{"compound": "W2VNb", "space_group": "Cmmm, #65", "method": "HSE06", "remark": "without LO-TO splitting", "highest optical phonon frequency at Γ [cm-1]": 262}
{"compound": "Al4GaBP6", "space_group": "Cm, #8", "method": "r²SCAN", "remark": "without LO-TO splitting", "highest optical phonon frequency at Γ [cm-1]": 655}
{"compound": "YMgNO", "space_group": "Pmc21, #26", "method": "BEEF-vdW", "remark": "without LO-TO splitting", "highest optical phonon frequency at Γ [cm-1]": 521}
{"compound": "Ag4Au", "space_group": "I4/m, #87", "method": "HSE06", "remark": "without LO-TO splitting", "highest optical phonon frequency at Γ [cm-1]": 143}
{"compound": "Hg5CdTe6", "space_group": "P3m1, #156", "system": "+0.8% uniaxial strain along [0001]", "method": "Stillinger-Weber (force field)", "remark": "without LO-TO splitting", "highest optical phonon frequency at Γ [cm-1]": 197}
{"compound": "Pt2NiIn", "space_group": "P4/mmm", "method": "r²SCAN", "remark": "without LO-TO splitting", "highest optical phonon frequency at Γ [cm-1]": 201}
{"compound": "AlIn4PAs4", "space_group": "Imm2, #44", "system": "+2% uniaxial strain along [100]", "method": "PBEsol", "remark": "without LO-TO splitting", "highest optical phonon frequency at Γ [cm-1]": 338}
{"compound": "Cd3HgS4", "space_group": "Cmmm", "system": "on the lattice of Mg3HgS4", "method": "PET-OMat-S (machine-learned potential)", "remark": "without LO-TO splitting", "highest optical phonon frequency at Γ [cm-1]": 305}
{"compound": "orthorhombic NiGe", "space_group": "Pnma, #62", "system": "-1% biaxial strain in the (001) plane", "method": "PBEsol", "remark": "without LO-TO splitting", "highest optical phonon frequency at Γ [cm-1]": 285}
{"compound": "HgTl2PbBr4", "space_group": "C2/m", "method": "PET-OMat-S (machine-learned potential)", "remark": "without LO-TO splitting", "highest optical phonon frequency at Γ [cm-1]": 115}
{"compound": "InCu", "space_group": "P63/mmc", "method": "rev-vdW-DF2", "remark": "without LO-TO splitting", "highest optical phonon frequency at Γ [cm-1]": 248}
{"compound": "Sb4O2S2TeSe", "space_group": "Cm, #8", "method": "PET-OMat-S+D3(BJ) (machine-learned potential)", "remark": "without LO-TO splitting", "highest optical phonon frequency at Γ [cm-1]": 577}
{"compound": "Sr2GeSe4", "space_group": "P21/m, #11", "method": "r²SCAN", "remark": "without LO-TO splitting", "highest optical phonon frequency at Γ [cm-1]": 296}
{"compound": "Cd3HgS2Te2", "space_group": "P3m1, #156", "method": "Stillinger-Weber (force field)", "remark": "without LO-TO splitting", "highest optical phonon frequency at Γ [cm-1]": 349}
{"compound": "BiAgF4", "space_group": "I41/amd, #141", "system": "+0.8% biaxial strain in the (001) plane", "method": "HSE06", "remark": "without LO-TO splitting", "highest optical phonon frequency at Γ [cm-1]": 417}
{"compound": "InHgCsF6", "space_group": "P312, #149", "method": "PET-MAD-S 1.6 (machine-learned potential)", "remark": "without LO-TO splitting", "highest optical phonon frequency at Γ [cm-1]": 469}
{"compound": "TeO2", "space_group": "Fdd2, #43", "method": "PBEsol", "remark": "doubtful: it relaxed to a cell whose proportions differ from the given one's by over 8%; without LO-TO splitting", "highest optical phonon frequency at Γ [cm-1]": 702, "expt.": "TeO2 (P41212): highest zone-centre phonon 786 cm⁻¹ (at 85 K, by Raman scattering, on a single crystal)"}
{"compound": "ZnPtRhTa", "space_group": "I-4m2, #119", "method": "PBEsol", "remark": "without LO-TO splitting", "highest optical phonon frequency at Γ [cm-1]": 203}
{"compound": "L12 MnNi3", "space_group": "Pm-3m", "system": "+2% uniaxial strain along [001]", "method": "HISS", "remark": "doubtful: the run may have ended in a false, metastable or unconverged electronic or spin state; without LO-TO splitting", "highest optical phonon frequency at Γ [cm-1]": 300}
{"compound": "SnTaSSe3", "space_group": "P3m1, #156", "system": "+4.5% shear strain between [11-20] and [1-100]", "method": "rVV10", "remark": "without LO-TO splitting", "highest optical phonon frequency at Γ [cm-1]": 302}
{"compound": "kesterite SnZnCu2Se4", "space_group": "I-4, #82", "system": "+1% biaxial strain in the (100) plane", "method": "PBEsol", "remark": "without LO-TO splitting", "highest optical phonon frequency at Γ [cm-1]": 220, "expt.": "unstrained SnZnCu2Se4 (I-4): highest zone-centre phonon 236 cm⁻¹ (powder, Raman)"}
{"compound": "Ag3PS4", "space_group": "Pmn21, #31", "system": "+1.5% biaxial strain in the (001) plane, other dimensions held", "method": "r²SCAN", "remark": "without LO-TO splitting", "highest optical phonon frequency at Γ [cm-1]": 521}
{"compound": "Al2CuPd", "space_group": "Fm-3m, #225", "method": "AM05", "remark": "without LO-TO splitting", "highest optical phonon frequency at Γ [cm-1]": 300}
{"compound": "Zr2CaTeO8", "space_group": "Cmmm, #65", "system": "+3% biaxial strain in the (001) plane, other dimensions held", "method": "HSE06", "remark": "without LO-TO splitting", "highest optical phonon frequency at Γ [cm-1]": 739}